DFT results

PBE gives Te incorporated on the Br sublattice in a sheet of Ge2PBr (Te doping level: 12.5%) (remark: doubtful) a vacuum work function of 5.37 eV.
PBE predicts that a film, in (001) orientation, of ytterbium silicide (YbSi) (approximately 8 Å thick) has a density of states within about 0.2 eV of the Fermi energy of 1.878 states/eV per atom.
PET-OMat-S (machine-learned potential) gives tantalum niobium phosphide (TaNb3P4) [Pmm2, #25] a Debye temperature from elastic constants of 523.7 K.
HSE06@PBE predicts that a (11-20) slab of potassium zinc phosphide (K4ZnP2) [R-3m, #166] (thickness t = 8.5 Å) has a computed minimum direct band gap of 0.865 eV.
PBEsol predicts that Fe incorporated on the Co sublattice (site 1 of 4) in barium strontium cobalt oxide (Ba3SrCo4O12) [Pm, #6] (Fe doping level: 25%) has a density of states within about 0.4 eV of the Fermi energy of 0.354 states/eV per atom, a spin polarisation of the electronic states near the Fermi level of -65.11 %, a net magnetic moment of the simulation cell (spin only) of 5 μ_B and a maximum site-projected spin moment of 1.829 μ_B.
PBE predicts that vanadium molybdenum nitride (VMoN2) [P63/mmc, #194] has a density of states within about 0.4 eV of the Fermi energy of 0.306 states/eV per atom.
PBE gives BaPd2SbBi [Pmm2, #25] a lowest optical phonon frequency at Γ (imaginary shown as negative) of -29.06 cm⁻¹.
r2SCAN gives gallium aluminum oxide (GaAlO3) [R32, #155] a ΔH_f of -2.72 eV per atom.
Measurements on Ag (Fm-3m) find a volume of 16.87 Å³/atom (diffraction). PBE predicts that metallic silver has an average volume per atom of 18.0 Å^3/atom.
r2SCAN predicts that a neutral H interstitial in Zr2TaC2N [I4/mmm] (30-atom cell) has a density of states within about 0.4 eV of the Fermi energy of 0.251 states/eV per atom.
rVV10 gives a 2D slab of Hf2ZrS2Se4 [Cm, #8] (1 monolayer) an EA of 5.13 eV.
LDA gives hafnium tin nitride (Hf3Sn3N8) [R-3m, #166] (remark: doubtful: it includes the strain energy of another functional's geometry) a ΔH_f of -1.00 eV per atom.